Simulation summary

orthorhombic Al6Cu6Sc in #71; PBE; V/N: 14 Å³/atom
tetragonal AsBiS4 in #88; PBE; V/N: 24 Å³/atom
monoclinic ordered Hf0.5Ti0.5O2 in #4; r2SCAN; V/N: 11 Å³/atom
AgInSe2 in P4/nmm, -3% biaxial strain in the (001) plane; PET-OMAD-S (machine-learned potential); V/N: 22 Å³/atom; vs lab value: unstrained AgInSe2 (I-42d): volume 27.27 Å³/atom (diffraction)